r2SCAN meta-GGA gives Br6Cs2Ta in P-3m1 a lattice parameter a of 7.579 Å, a c of 6.370 Å, a density of 4.853 g cm⁻³, a mean nearest-neighbour (NN) spacing of 2.841 Å and a shortest nearest-neighbor distance of 2.569 Å. r2SCAN meta-GGA gives beta-K2SO4-type barium orthosilicate a lattice parameter a of 7.521 Å, a unit-cell edge length b of 5.802 Å and a c of 10.26 Å. Experimentally, Ba2SiO4 (Pnma) has a = 7.513, b = 5.772, c = 10.225 Å (diffraction, on the paper's own axes). r2SCAN meta-GGA gives AlGaNP in Pmn21 a lattice parameter a of 3.487 Å, a unit-cell edge length b of 6.148 Å and a c of 5.686 Å. r2SCAN meta-GGA gives zinc substituting for indium in CInTiV in P-3m1 (1 in 8) a lattice parameter a of 3.066 Å, a c of 13.73 Å, an average bond length at the dopant site (12 nearest neighbors) of 2.995 Å and a volume change per atom of -1.182 %.